Calculated properties

According to DFT-r2SCAN, cubic SrTiO3 (Pm-3m) (-1% biaxial strain in the (001) plane) has an energy difference ΔE with respect to the unstrained lattice of 3.336 meV atom⁻¹ and a mean biaxial stress (tension positive) of -4.232 GPa.
According to DFT-PBE, Ni has a V/N of 11 Å3/atom. As measured, it has a volume of 10.94 Å³/atom (diffraction).
According to vdW-DF2, rhombohedral BiAlO3 (R3c) (+1.2% uniaxial strain along [0001]) has a hole conductivity effective mass (directional harmonic mean) of 1.803 m0.
At the PET-OMat-S (machine-learned potential) level, K2LuAuI6 (Fm-3m) shows a lowest optical phonon frequency at Γ (imaginary shown as negative) of -35.54 cm^-1.
According to r2SCAN+D3(BJ), W2SSe3 (P-6m2) has a V/N of 20 Å3/atom.
At the DFT-PBEsol level, WO3 (Pm-3m) (+0.5% biaxial strain in the (001) plane) (remark: without LO-TO splitting) shows a maximum zone-center phonon frequency (no LO-TO splitting) of 562 cm^-1.
At the revPBE level, monoclinic Ga8P5As3 (Pm) (+1.5% isotropic strain within the (100) plane) shows a theoretical lowest direct band-gap energy E_dir of 0.620 eV.
According to DFT-PBEsol, hexagonal YFe5 (P6/mmm) has an enthalpy of formation of 0.0 eV atom⁻¹.
According to DFT-PBEsol, monoclinic Li2NiAlO4 (C2/m) (+3% isotropic strain within the (001) plane) has a DOS within ~0.2 eV of EF of 0.183 states/eV per atom, a spin polarisation of the electronic states near the Fermi level of 99.85 %, a largest atomic spin magnetic moment of 0.729 Bohr magnetons, an energy difference ΔE with respect to the unstrained lattice of 10.71 meV atom⁻¹ and a mean biaxial stress (tension positive) of 7.094 GPa.
According to DFT-PBEsol, trigonal Ni2Au2In3Sn3 (P3m1) has a lattice parameter a of 4.266 Å, a cell length c of 13.00 Å, a density of 9.820 g cm⁻³, a nearest-neighbor distance averaged over all atoms of 2.630 Å, a shortest Au–neighbor distance in the first coordination shell of 2.598 Å and a maximum distance from Au to its first-shell neighbors of 3.027 Å.
According to DFT-r2SCAN, orthorhombic HfTiO4 (Pmc21) (-0.75% isotropic strain within the (100) plane) has a lattice parameter a of 3.870 Å, a lattice parameter b of 9.261 Å, a cell length c of 6.088 Å, a density of 4.420 g cm⁻³, a nearest-neighbor distance averaged over all atoms of 1.894 Å and a shortest Hf–neighbor distance in the first coordination shell of 1.919 Å. Measurements on unstrained HfTiO4 (Pbcn) find a density of 7.21 g/cm³.
At the PBE+U level, monoclinic Sr2V3O9 (Cc) shows a V/N of 14 Å3/atom.
According to rigid-ion Morse (force field), TiSiO4 (F-43m) (+1.5% biaxial strain in the (001) plane) has a V/N of 20 Å3/atom.
According to DFT-PBE, hexagonal SiO2 (P6322) (remark: without LO-TO splitting) has a maximum zone-center phonon frequency (no LO-TO splitting) of 1226 cm^-1. Measurements on SiO2 (rutile (stishovite), P42/mnm) find a highest zone-centre phonon of 967 cm⁻¹ (Raman scattering).
At the r2SCAN+D3(BJ) level, moschelite (HgI) (-0.75% uniaxial deformation along [100]) shows an energy difference ΔE with respect to the unstrained lattice of 0.013 meV atom⁻¹ and a uniaxial stress (tension positive) of -0.012 GPa.
At the DFT-r2SCAN level, tetragonal Ti6ZnAlC2 (P4/mmm) shows a V/N of 14 Å3/atom.
At the DFT-r2SCAN level, TaWMo2P4 (Pmm2) (-0.8% biaxial strain in the (001) plane) shows a lattice parameter a of 3.185 Å, a lattice parameter b of 3.227 Å, a cell length c of 11.40 Å, a density of 9.647 g cm⁻³, a nearest-neighbor distance averaged over all atoms of 2.458 Å and a shortest Mo–neighbor distance in the first coordination shell of 2.441 Å.
At the MACE-MPA-0 (machine-learned potential) level, tetragonal Ti7Cu3Al4 (P4mm) (biaxially strained by -3% in the (001) plane, cell otherwise fixed) shows an energy difference ΔE with respect to the unstrained lattice of 24.13 meV atom⁻¹ and a mean biaxial stress (tension positive) of -8.940 GPa.
At the PET-MAD-S 1.6 (machine-learned potential) level, tetragonal YSc2N3 (P4/mmm) (-0.75% isotropic strain within the (100) plane) shows a V/N of 12 Å3/atom.
At the rev-vdW-DF2 level, tetragonal SbAlO3 (P4mm) (under 0.5 GPa) shows a (V − V0)/V0 of -0.469 %.
According to DFT-PBEsol, wurtzite SiC (-0.75% isotropic strain within the (10-10) plane) has a cell length c of 5.013 Å, a density of 3.255 g cm⁻³, a nearest-neighbor distance averaged over all atoms of 1.876 Å, a shortest Si–neighbor distance in the first coordination shell of 1.876 Å, a maximum distance from Si to its first-shell neighbors of 1.887 Å and an εzz (z normal to the (10-10) plane) of 0.255 %. Experimentally, unstrained SiC (2H (wurtzite), P63mc) has a = 3.08, c = 5.05 Å. Experimentally, unstrained SiC (2H wurtzite, P63mc) has a density of 3.2 g/cm³ (single crystal, X-ray density, X-ray diffraction).
At the DFT-PBEsol level, orthorhombic PbSi3CGe3 (Pmm2) (+1% isotropic strain within the (100) plane) shows a lattice parameter a of 3.583 Å, a lattice parameter b of 8.064 Å, a cell length c of 5.451 Å, a density of 5.497 g cm⁻³, a nearest-neighbor distance averaged over all atoms of 2.230 Å and a shortest C–neighbor distance in the first coordination shell of 1.948 Å.
At the DFT (LDA) level, monoclinic Pb4Zn4S7Se (Cm) shows an electron band mass of 0.43 m0.
At the DFT-PBE level, hexagonal HfCrNi2B2 (P-62m) shows a magnetic moment per atom of 0.2 μ_B/atom.